{"formula": "NiAs-type NiTe", "sg": "P63/mmc", "case": "(10-10) surface, 13.8 Å film", "xc": "DFT-PBE", "work function [eV]": 4.64}
{"formula": "FeNiB2", "sg": "Pmn2_1", "case": "(010) surface plane, 5.1 Å slab", "xc": "DFT (LDA)", "work function [eV]": 4.87}
{"formula": "Ca2N (calcium subnitride)", "sg": "R-3m", "case": "(11-20) surface plane, 5.3 Å slab", "xc": "DFT (LDA)", "work function [eV]": 2.36, "experiment": "Ca2N (R-3m): work function 3.5 eV (photoemission)"}
{"formula": "Hf3NbN4", "sg": "C2/m", "case": "(100) surface plane, 5.2 Å slab", "xc": "DFT (r2SCAN)", "work function [eV]": 4.33}
{"formula": "bcc gold", "case": "(110) surface plane, 11.5 Å slab", "xc": "DFT (r2SCAN)", "work function [eV]": 5.08, "experiment": "Au (Fm-3m): work function 5.16 eV (single crystal, (110) face, recommended from several methods)"}
{"formula": "PtPdSi2", "sg": "P2_1/m", "case": "(010) surface plane, 5.3 Å slab", "xc": "DFT-PBEsol", "work function [eV]": 4.77}
{"formula": "TaRu3", "sg": "Pm-3m", "case": "(111) surface plane, 6.7 Å slab", "xc": "DFT (r2SCAN)", "work function [eV]": 4.76}
{"formula": "hcp Cu", "sg": "P63/mmc", "case": "(10-11) surface, 7.9 Å film", "xc": "DFT-PBEsol", "work function [eV]": 4.73, "experiment": "Cu (phase not stated): work function 4.65 eV (clean surface in vacuum)"}
{"formula": "CoNiSi2", "case": "(010)-oriented film, thickness: approx. 12 Å, indexing: ordered cell, substitution: Pt for outermost Co", "xc": "PW91", "work function [eV]": 4.36}
{"formula": "RuIr", "sg": "P-6m2", "case": "(11-20) surface plane, 6.8 Å slab", "xc": "DFT-PBE", "work function [eV]": 4.70}
{"formula": "B1 zirconium(III) nitride", "case": "(001) surface plane, 11.4 Å slab", "xc": "PBE+rVV10L", "work function [eV]": 2.36, "experiment": "ZrN (Fm-3m): work function 3.9 eV"}
{"formula": "LaFeSi", "sg": "P4/nmm", "case": "(100) surface plane, 10.1 Å slab", "xc": "DFT (r2SCAN)", "remark": "doubtful", "work function [eV]": 3.12, "experiment": "LaFeSi (P4/nmm): work function 3.2 eV (powder)"}
{"formula": "CaPd2As2", "sg": "I4/mmm", "case": "(100) surface, 4.4 Å film", "xc": "DFT-PBE", "work function [eV]": 4.20}
{"formula": "ThCr2Si2-type BaRh2As2", "case": "(101) surface plane, 3.8 Å slab", "xc": "DFT (LDA)", "work function [eV]": 4.55}
{"formula": "omega-titanium", "case": "(10-10) surface plane, 5.1 Å slab", "xc": "DFT (r2SCAN)", "work function [eV]": 3.89, "experiment": "Ti (P63/mmc): work function 4.33 eV (approximate)"}
{"formula": "4H-Ag", "sg": "P63/mmc", "case": "(0001) surface, 11.8 Å film", "xc": "MS2", "work function [eV]": 4.62, "experiment": "Ag (phase not stated): work function 4.26 eV (polycrystal, not well substantiated, photoelectric)"}
{"formula": "MnAs (manganese monoarsenide)", "sg": "Pnma", "case": "(001) surface plane, 11.9 Å slab", "xc": "DFT-PBEsol", "work function [eV]": 4.75}
{"formula": "ZrTiSi2", "sg": "Pmc21", "case": "(010) surface, 10.4 Å film", "xc": "DFT-PBEsol", "work function [eV]": 3.81}
{"formula": "Zr", "sg": "Fm-3m", "case": "(111) surface, 12.9 Å film", "xc": "DFT-PBE", "work function [eV]": 4.22, "experiment": "Zr (P63/mmc): work function 4.05 eV (photoelectric measurement)"}
{"formula": "FeCl2 (iron dichloride)", "sg": "R-3m", "case": "2D slab, N = 4 layers", "xc": "rev-vdW-DF2", "work function [eV]": 5.69}
{"formula": "B2 NiAl", "sg": "Pm-3m", "case": "(110) surface, 4.0 Å film", "xc": "DFT (LDA)", "work function [eV]": 4.79, "experiment": "work function 4.81 eV (CsCl structure (B2), (110) face, photoemission low-energy cutoff)"}
{"formula": "Hf4AuZn", "sg": "C2/m", "case": "(100) surface plane, 11.4 Å slab", "xc": "DFT-PBEsol", "work function [eV]": 4.12}
{"formula": "cubic lanthanum dihydride", "case": "(110) surface plane, 9.9 Å slab", "xc": "WC", "work function [eV]": 1.55}
{"formula": "PdNi", "sg": "R-3m", "case": "(10-11) surface plane, 9.3 Å slab", "xc": "DFT-PBE", "work function [eV]": 4.92}